Computed values

Task: estimate the SevenNet-l3i5 (machine-learned potential) result for Y4NiGa3 (space group Imm2) (remark: without LO-TO splitting).
Answer: ω_max(Γ) 183 cm-1

Q: What does PET-OMAD-S+D3(BJ) (machine-learned potential) give for C10H9NO2 (space group P21) (at 1 GPa) (remark: without LO-TO splitting)?
A: The ω_max(Γ) is 3123 cm-1.

Task: estimate the DFT (PBEsol) result for Cd4 S3 Te1 (space group Cmmm, no. 65) (remark: without LO-TO splitting).
Answer: ω_max(Γ) 233 cm-1

Task: estimate the MACE-MPA-0 (machine-learned potential) result for Mg2NiCd (space group Fm-3m) (remark: without LO-TO splitting).
Answer: ω_max(Γ) 243 cm-1

Q: What does DFT (r2SCAN) give for MnCoGe (space group P-62m) (remark: doubtful: it relaxed to a cell whose proportions differ from the given one's by over 8%; without LO-TO splitting)?
A: The ω_max(Γ) is 297 cm-1.

Task: estimate the DFT (PBEsol) result for Cs3 F1 H2 (space group I4/mmm, no. 139) (remark: without LO-TO splitting).
Answer: ω_max(Γ) 608 cm-1

Task: estimate the PET-OMat-S (machine-learned potential) result for Hg1 Sn1 Zr2 (space group P4/mmm, no. 123) (remark: without LO-TO splitting).
Answer: ω_max(Γ) 180 cm-1

Task: estimate the DFT (r2SCAN) result for Al1 In1 O3 (space group R3c, no. 161) (remark: without LO-TO splitting).
Answer: ω_max(Γ) 698 cm-1

When CuInS2 (I-42d) is measured, the highest zone-centre phonon is 328 cm⁻¹ (infrared spectroscopy).
Q: What does vdW-DF2 give for CuAu-ordered copper indium sulfide (remark: without LO-TO splitting)?
A: The ω_max(Γ) is 259 cm-1.

Q: What does SevenNet-l3i5 (machine-learned potential) give for Ca1 H1 Hg1 P1 (space group P6₃mc, no. 186) (remark: without LO-TO splitting)?
A: The ω_max(Γ) is 1271 cm-1.

Task: estimate the DFT (r2SCAN) result for Ga1 Ir1 La1 Si1 (space group Cmcm, no. 63) (remark: without LO-TO splitting).
Answer: ω_max(Γ) 322 cm-1

Q: What does SevenNet-l3i5 (machine-learned potential) give for In2 O7 Ti2 (space group C2/m, no. 12) (remark: without LO-TO splitting)?
A: The ω_max(Γ) is 835 cm-1.

Task: estimate the DFT (LDA) result for O2 Se2 Sr2 Zr1 (space group I4/mmm, no. 139) (remark: without LO-TO splitting).
Answer: ω_max(Γ) 455 cm-1

Task: estimate the PET-OMAD-S (machine-learned potential) result for As1 Ga8 In4 P1 Sb10 (space group Cm, no. 8) (remark: without LO-TO splitting).
Answer: ω_max(Γ) 325 cm-1

Task: estimate the hybrid DFT (HSE06) result for Ga1 Ru2 Sc3 (space group P4/mmm, no. 123) (remark: without LO-TO splitting).
Answer: ω_max(Γ) 324 cm-1

Task: estimate the DFT (PBEsol) result for Ga1 Pd5 Zr1 (space group P4/mmm, no. 123) (remark: without LO-TO splitting).
Answer: ω_max(Γ) 252 cm-1

Q: What does DFT (PBEsol) give for Ga2 O6 Sr3 (space group R3̄c, no. 167) (remark: without LO-TO splitting)?
A: The ω_max(Γ) is 708 cm-1.

Task: estimate the PET-OMAD-S (machine-learned potential) result for Ba1 Cu1 Lu1 S2 Te1 (space group Cmcm, no. 63) (remark: without LO-TO splitting).
Answer: ω_max(Γ) 265 cm-1

Task: estimate the SevenNet-l3i5 (machine-learned potential) result for Lu5 P1 Se4 (space group I4/mmm, no. 139) (remark: without LO-TO splitting).
Answer: ω_max(Γ) 332 cm-1

Task: estimate the rVV10 result for TaPt2SSe5 (space group P3m1) (remark: without LO-TO splitting).
Answer: ω_max(Γ) 301 cm-1

Q: What does DFT (r2SCAN) give for Na5AuAs2 (space group R-3m) (remark: without LO-TO splitting)?
A: The ω_max(Γ) is 209 cm-1.

Task: estimate the hybrid DFT (HSE06) result for Mg1 Pd4 Zn3 (space group P4/mmm, no. 123) (remark: without LO-TO splitting).
Answer: ω_max(Γ) 286 cm-1

Task: estimate the SevenNet-0 (machine-learned potential) result for Sn3Si3C4Ge2 (space group Pmm2) (remark: without LO-TO splitting).
Answer: ω_max(Γ) 790 cm-1

Q: What does DFT (LDA) give for Bi2 Ga1 Pb1 (space group Fm3̄m, no. 225) (remark: without LO-TO splitting)?
A: The ω_max(Γ) is 75 cm-1.

Task: estimate the MACE-MPA-0 (machine-learned potential) result for C1 N3 Ti1 W3 (space group P3m1, no. 156) (remark: without LO-TO splitting).
Answer: ω_max(Γ) 591 cm-1

Task: estimate the PET-OMat-S (machine-learned potential) result for Co1 Cu1 La1 P2 (space group I4̄m2, no. 119) (remark: without LO-TO splitting).
Answer: ω_max(Γ) 320 cm-1

Task: estimate the rVV10 result for C5 Fe1 S5 (space group C2/c, no. 15) (under 4 GPa) (remark: without LO-TO splitting).
Answer: ω_max(Γ) 1380 cm-1

Q: What does PET-OMat-S (machine-learned potential) give for Al1 Cu1 Ni2 (space group P4/mmm, no. 123) (remark: without LO-TO splitting)?
A: The ω_max(Γ) is 320 cm-1.

Q: What does EAM (force field) give for PdPt4 (space group C2/m) (remark: without LO-TO splitting)?
A: The ω_max(Γ) is 183 cm-1.

Q: What does MACE-MPA-0 (machine-learned potential) give for Al8 Co1 Cu3 (space group C222, no. 21) (remark: without LO-TO splitting)?
A: The ω_max(Γ) is 332 cm-1.

Q: What does MACE-MPA-0 (machine-learned potential) give for Al1 Nb4 Sn1 (space group I422, no. 97) (remark: without LO-TO splitting)?
A: The ω_max(Γ) is 348 cm-1.

Q: What does PET-OMAD-S (machine-learned potential) give for In2Ga3N3Sb2 (space group R3m) (remark: without LO-TO splitting)?
A: The ω_max(Γ) is 676 cm-1.